Q: What does r²SCAN+U give for La2NiO4 (P42/ncm)?
A: The highest magnetic moment on any atom is 1.61 μB, the magnetisation μ_0M is 0.00 T and the magnetic energy difference ΔE = E_other − E_FM (lowest-energy other order) is -119 meV per magnetic atom.
As measured, it has an ordered moment of 1.7 μB (for Ni, roughly).

Task: estimate the r²SCAN+U result for Fe2W2MoO12 (P-1).
Answer: highest magnetic moment on any atom 4.04 μB, magnetisation μ_0M 0.00 T and magnetic energy difference ΔE = E_other − E_FM (lowest-energy other order) -5 meV per magnetic atom

Q: What does DFT (r2SCAN) give for Ag8Ru8O27 (P1)?
A: The highest magnetic moment on any atom is 1.06 μB, the magnetisation μ_0M is 0.03 T and the absolute DOS spin polarization at E_F is 1 %.

Task: estimate the DFT (r2SCAN) result for Ru2O5 (P42/mnm).
Answer: highest magnetic moment on any atom 1.20 μB, magnetisation μ_0M 0.00 T and magnetic energy difference ΔE = E_other − E_FM (lowest-energy other order) -82 meV per magnetic atom

Task: estimate the DFT (r2SCAN) result for Sc3Hf3Pd2Al4 (F-43m).
Answer: highest magnetic moment on any atom 0.33 μB, magnetisation μ_0M 0.20 T, absolute DOS spin polarization at E_F 50 % and magnetic energy difference ΔE = E_other − E_FM (lowest-energy other order) 14 meV per magnetic atom

Task: estimate the DFT (r2SCAN) result for LiAl2V3O8 (R-3m).
Answer: highest magnetic moment on any atom 1.46 μB, magnetisation μ_0M 0.00 T and magnetic energy difference ΔE = E_other − E_FM (lowest-energy other order) -114 meV per magnetic atom

Q: What does r²SCAN+U give for Ni8HfNb15O48 (P1) (remark: the magnetic order is undecided)?
A: The highest magnetic moment on any atom is 1.70 μB, the magnetisation μ_0M is 0.22 T and the magnetic energy difference ΔE = E_other − E_FM (lowest-energy other order) is 0.0 meV per magnetic atom.

Task: estimate the DFT (r2SCAN) result for LiGd2SiB3O10 (P-1).
Answer: highest magnetic moment on any atom 6.88 μB, magnetisation μ_0M 0.00 T and magnetic energy difference ΔE = E_other − E_FM (lowest-energy other order) -1 meV per magnetic atom